Calculated properties

With EAM (force field), we obtain for PdNi (No. 74) a bulk modulus of 155 GPa. With r²SCAN+rVV10, we obtain for Cu<sub>2</sub>O (No. 224) a bulk modulus of 130 GPa. Measurements on it find a bulk modulus of 114.4 GPa (cubic cuprite-type). Calculations on MoRe2O9 (P4/mmm) with MACE-MPA-0 (machine-learned potential) yield a bulk modulus of 207 GPa. Calculations on L12 VRh<sub>3</sub> with MACE-MPA-0 (machine-learned potential) yield a bulk modulus of 261 GPa. With PET-OMat-S (machine-learned potential), we obtain for CoCu<sub>2</sub> (No. 225) a bulk modulus of 108 GPa. Calculations on Ag2Cu3InSn2 (Pm) with MACE-MPA-0 (machine-learned potential) yield a bulk modulus of 60 GPa. With SevenNet-l3i5+D3(BJ) (machine-learned potential), we obtain for In<sub>2</sub>SeS (No. 187) a bulk modulus of 34 GPa. Calculations on LiCuHgI<sub>4</sub> (No. 16) with MACE-MPA-0 (machine-learned potential) yield a bulk modulus of 14 GPa.